Calculated properties

Within r2SCAN+rVV10, K3CeP2 (space group Ibam) is found to have a volume of 36.0 Å^3/atom. Within DFT-r2SCAN, RuPt2 (space group Immm) is found to have a volume of 14.8 Å^3/atom. Within r2SCAN+rVV10, C12H14AgF6N6Sb (space group C2/c) is found to have a volume of 9.6 Å^3/atom. C15H15FN2O2 (space group P-1) was studied in r2SCAN+rVV10, where its volume equals 9.0 Å^3/atom. NiCoAs2S2 (space group P21) was studied in DFT-r2SCAN, where its volume equals 14.9 Å^3/atom. Ra2Cu2Cm2Ti2O11 (space group P4/mmm) was studied in r2SCAN+U, where its volume equals 13.1 Å^3/atom. Within DFT-r2SCAN, Co5Ir (space group P-62m) is found to have a volume of 11.4 Å^3/atom. Within r2SCAN+rVV10, Fr2YAgCl6 (space group Fm-3m) is found to have a volume of 30.4 Å^3/atom. Within DFT-r2SCAN, SrRhZnGa (space group R3m) is found to have a volume of 22.2 Å^3/atom. C2H8N6O2 (space group Pna2_1) was studied in r2SCAN+rVV10, where its volume equals 8.2 Å^3/atom. Measurements on C2H8N6O2 (Pna21) find a volume of 8.52 Å³/atom (153 K, diffraction). Rb3Sm(BO3)2 (space group P-3m1) was studied in DFT-r2SCAN, where its volume equals 16.6 Å^3/atom. Within DFT-r2SCAN, SrNiRhGa2 (space group I-4m2) is found to have a volume of 18.6 Å^3/atom. Within DFT-r2SCAN, Bi(SO3)F (space group P2_1/m) is found to have a volume of 17.4 Å^3/atom. CuAuZn2 (space group I-4m2) was studied in DFT-r2SCAN, where its volume equals 14.1 Å^3/atom. In experiments on CuAuZn2 (Fm-3m), the volume is 14.38 Å³/atom (diffraction). Within DFT-r2SCAN, SrSc2Ir9 (space group R-3m) is found to have a volume of 17.1 Å^3/atom. LiPuBe2H8 (space group P-3) was studied in DFT-r2SCAN, where its volume equals 9.1 Å^3/atom.